First-principles data

[r2SCAN+rVV10] FrNa2SbS4 in I-42m, (100) surface, 3.7 Å film: calculated minimum direct band gap = 2.686 eV
[HSE06] tetragonal RbLiCl2 in P4/nmm: calculated minimum direct band gap = 6.446 eV
[HSE12] Li2CaAg2P2 in R-3m, (10-11) surface, 3.6 Å film: calculated minimum direct band gap = 0.741 eV
[HSE06] In3Ga2As3Sb2 in Imm2, (010) surface, 8.7 Å film: calculated minimum direct band gap = 0.945 eV
[HISS] orthorhombic PdF4 in Cmce, nanosheet, 3 layers thick (remark: doubtful): calculated minimum direct band gap = 1.800 eV
[r2SCAN+rVV10] Pb3SnO6 in R-3: calculated minimum direct band gap = 1.855 eV
[HSE06] tetragonal AgCu2PSe4(100) surface in I-42m, 11.4 Å thick: calculated minimum direct band gap = 1.931 eV
[TASK] Ba2CdAsBi in Cmc21: calculated minimum direct band gap = 0.786 eV
[WC] monoclinic KNaTl2O2(010) surface in Cm, 5.3 Å thick: calculated minimum direct band gap = 0.966 eV
[HSEsol] trigonal BaIrAlO6(11-20) surface in P312, 10.1 Å thick: calculated minimum direct band gap = 1.100 eV
[HSE06] hexagonal Sr2Zn2GeSn(11-20) surface in P-6m2, 4.5 Å thick: calculated minimum direct band gap = 0.722 eV
[HSE06] RbO4I in I41/a, (100) surface, 9.0 Å film (remark: doubtful: two programs disagree under PBEsol): calculated minimum direct band gap = 4.149 eV
[HSE06] ScCuSnSe2Te in Cmcm: calculated minimum direct band gap = 1.068 eV
[LDA] monoclinic In3GaSe4 in Pm, nanosheet, 1-layer-thick film: calculated minimum direct band gap = 1.515 eV
[HISS] scheelite-type CaMoO4 in I41/a, (101) surface, 9.5 Å film: calculated minimum direct band gap = 6.124 eV; vs experiment: bulk CaMoO4 (I41/a): band gap 3.87 eV (powder, optical band gap)
[HSEsol] tetragonal CsLiMgS2(100) surface in I-4m2, 4.2 Å thick: calculated minimum direct band gap = 3.840 eV
[HISS] GeP in R-3m, sheet, 1 layer: calculated minimum direct band gap = 3.314 eV; vs experiment: bulk GeP (C2/m): band gap 0.9 eV
[LDA] trigonal Cd5ZnSe6 in P31m: calculated minimum direct band gap = 0.425 eV
[TASK] tetragonal Al3AsSb2(100) surface in I-4m2, 4.3 Å thick: calculated minimum direct band gap = 2.412 eV
[HSEsol] rhombohedral CuAlSe2(11-20) surface in R3m, 5.9 Å thick: calculated minimum direct band gap = 0.921 eV; vs experiment: bulk CuAlSe2 (I-42d): band gap 2.7 eV
[HSEsol] AlSiCN in P3m1, (11-20) surface, 6.2 Å film: calculated minimum direct band gap = 3.406 eV
[HSE06] K2CaBr4 in C2/m, (100) surface, 12.2 Å film: calculated minimum direct band gap = 5.391 eV
[r2SCAN+rVV10] trigonal FePb2C6N6 in P-3, nanosheet, 1-layer-thick film: calculated minimum direct band gap = 3.918 eV
[GW (G₀W₀@r2SCAN)] InAlAs2 in P3m1: calculated minimum direct band gap = 1.480 eV
[HSE12] Cs2In2As2S, (110)-cut slab, thickness ≈ 12 Å, indices referred to the ordered cell: calculated minimum direct band gap = 2.076 eV
[HSE06] chalcopyrite ZnSiSb2(110) surface, 12.8 Å thick: calculated minimum direct band gap = 1.111 eV
[HSE06] tetragonal La2Zr2O5Te2(101) surface in I4/mmm, 4.1 Å thick: calculated minimum direct band gap = 1.439 eV
[HSE06] orthorhombic BaSrMgAs2(110) surface in Cmc2_1, 13.1 Å thick: calculated minimum direct band gap = 1.355 eV
[r2SCAN+D3(BJ)] monoclinic Hf2Sn3S9Se in Cm: calculated minimum direct band gap = 1.453 eV
[HSE06+D3] monoclinic HgPtCl6 in C2/m, nanosheet, 2 layers thick: calculated minimum direct band gap = 2.540 eV
[LDA] monoclinic W2SeTe3 in P2_1/m: calculated minimum direct band gap = 0.904 eV
[HSE12s] cubic MgAgP(110) surface in F-43m, 4.3 Å thick: calculated minimum direct band gap = 1.124 eV